Within r2SCAN, SiZrCN in P4/mmm is found to have a Debye temperature derived from elastic moduli of 789.4 K.

Zn₂EuSb₂ in P3̄m1, No. 164 (6 GPa) was studied in LDA+U (remark: doubtful), where its density of states within about 0.2 eV of the Fermi energy equals 0.099 states/eV per atom and its spin polarization near the Fermi level equals 27.77 %.

Within PET-MAD-S 1.6 (machine-learned potential), ordered PbS₀.₆Te₀.₄ in I4/mmm, No. 139 is found to have a volume of 30.2 Å³ per atom.

Within PBEsol, YC₆ in Pm3̄m, No. 221 is found to have a formation energy per atom of 2.00 eV per atom.

Within GFN1-xTB (tight binding), VTiCN in P4/mmm (+2% uniaxial strain along [001]) is found to have a volume of 8.9 Å³ per atom.

Within vdW-DF-C09, CsCl-type InRh in Pm-3m is found to have a density of states within about 0.2 eV of the Fermi energy of 0.581 states/eV per atom and an average electron speed at the Fermi level of 3.990 10⁵ m/s.

Within rVV10, SnHfS₂Se₂ in P3m1, No. 156 (-0.75% strain applied along the [112̄0] axis) is found to have a frequency of the lowest Γ-point optical mode (negative values denote imaginary frequencies) of 18.98 cm^-1.

AgNCO in R3m, No. 160 (constrained to the NaNCO lattice) was studied in GLLB-SC, where its orientationally averaged effective hole mass (harmonic average) equals 1.095 m_e.

Within PBE, SiGe in P21/m is found to have an orientationally averaged effective hole mass (harmonic average) of 0.131 m_e.

MnAuSb in P4/nmm was studied in PET-OMat-S (machine-learned potential), where its formation energy per atom equals 0.19 eV per atom.

Within r2SCAN+D3(BJ), ordered SnS₀.₇₅Te₁.₂₅ in Pm, No. 6 (constrained to the W₄S₃Te₅ lattice) is found to have a mean NN distance of 2.616 angstrom and a Sn-site bond length averaged over the 8 nearest neighbours of 3.014 angstrom.

nickel germanide (NiGe) in F4̄3m, No. 216 was studied in r2SCAN, where its density of states within about 0.2 eV of the Fermi energy equals 0.504 states/eV per atom and its average electron speed at the Fermi level equals 8.216 10⁵ m/s.

Within PBEsol, rutile nickel fluoride is found to have a volume of 10.9 Å³ per atom. As measured, NiF2 (P42/mnm) has a volume of 11.11 Å³/atom (diffraction).

Within rev-vdW-DF2, PbTiCSe in R3m is found to have a formation energy per atom of 0.08 eV per atom.

cubic SrHfO3 in Pm-3m was studied in HSE06@PBE, where its calculated direct gap Eg,dir equals 5.875 eV. In experiments on SrHfO3 (Pnma), the band gap is 6.1 eV (film, spectroscopic ellipsometry).

W2S3Se in P-3m1 (P-3m1 order with 5% unlike pairs) was studied in SevenNet-l3i5 (machine-learned potential) (remark: doubtful: it includes the strain energy of another functional's geometry), where its formation energy per atom equals -0.75 eV per atom.

GeBiSbTe₄ in C2/m, No. 12 ((001) in-plane biaxial strain of +2%) was studied in PBEsol (remark: doubtful: the average over energy may be far from the value at the Fermi level itself, and can even change the other way), where its density of states within about 0.4 eV of the Fermi energy equals 0.445 states/eV per atom.

3C-silicon carbide in F4̄3m, No. 216 (+1.2% [001]/[110] shear strain) was studied in PBE+D4, where its calculated direct gap Eg,dir equals 4.702 eV. As measured, unstrained SiC (3C, F-43m) has a smallest direct gap of 5.8 eV (X5v-X1c critical point transition, assigned with band calculation, reflectivity).

Within PET-OMat-S (machine-learned potential), Nb₅TaAs₃P₃ in Cm, No. 8 is found to have a frequency of the lowest Γ-point optical mode (negative values denote imaginary frequencies) of 105.7 cm^-1.

zinc-blende GaN in F-43m was studied in MACE-MPA-0 (machine-learned potential), where its volume equals 11.7 Å³ per atom. When GaN (P63mc) is measured, the volume is 11.52 Å³/atom (diffraction).

Within PBE0@PBE, GaInB₂N₄ in Amm2, No. 38 is found to have a calculated VBM–CBM gap of 3.80 eV.

Within r2SCAN+D3(BJ), In₈Te₄Se₃S in P3m1, No. 156 is found to have a formation energy per atom of -0.54 eV per atom.

Within r2SCAN+rVV10, half-Heusler niobium iron antimonide is found to have a volume of 17.2 Å³ per atom.

Within GW (G0W0@PBE), ordered W₀.₅Mo₀.₅O₂ in Cm, No. 8 (4.5 GPa) is found to have a calculated VBM–CBM gap of 1.46 eV.